Computed values

crystal  symmetry  case  theory  remark  volume [Å³/atom]  experimental value
B2IrMnP2  P1, No. 1  at 2 GPa  PBEsol  doubtful: the cells may differ in a second way, such as a distortion that only some of them made, so their differences needn't come from the stated change  11.2  -
Co9LaMg2  R-3m, No. 166  -  PET-OMat-S (machine-learned potential)  -  13.9  -
RuCoPtSi6  P-3m1  P-3m1 order with 33% unlike pairs  PET-OMat-S (machine-learned potential)  -  14.8  -
Ge3SiO8  C2/m  +2.25% uniaxial strain along [100]  PBEsol  -  9.1  -
MgCd2ZnTe4  Cm  -  PET-OMAD-S (machine-learned potential)  -  32.4  -
FePdAgIn  F-43m  at 4 GPa  PBEsol  -  15.5  -
GeSi2  C2/m, No. 12  +3% uniaxial strain along [100]  SevenNet-l3i5 (machine-learned potential)  -  21.8  -
BiCu3InPd  P-6m2, No. 187  -  PBE  -  17.6  -
AsLi2O6Ta  R3, No. 146  -  CHGNet 0.3.0+D3(BJ) (machine-learned potential)  -  10.3  -
HgSe2Te2Zn3  P3m1, No. 156  -1.5% biaxial strain in the (0001) plane  PBEsol+D3(BJ)  -  26.2  -
CdNaSb  Pnma, No. 62  +1.6% biaxial strain in the (001) plane  MACE-MPA-0 (machine-learned potential)  -  27.9  -
AgI  F-43m, No. 216  -  GFN1-xTB (tight binding)  -  36.0  volume 34.31 Å³/atom (diffraction)
TiW3  R-3m, No. 166  -  PBE  -  16.1  -
Ge3N4  I-43d, No. 220  -  PET-OMAD-S+D3(BJ) (machine-learned potential)  -  11.1  -
CuS2Ti  P-3m1, No. 164  -  r2SCAN  -  15.2  -
As4Ga3In  P-43m, No. 215  -  r2SCAN  -  24.1  -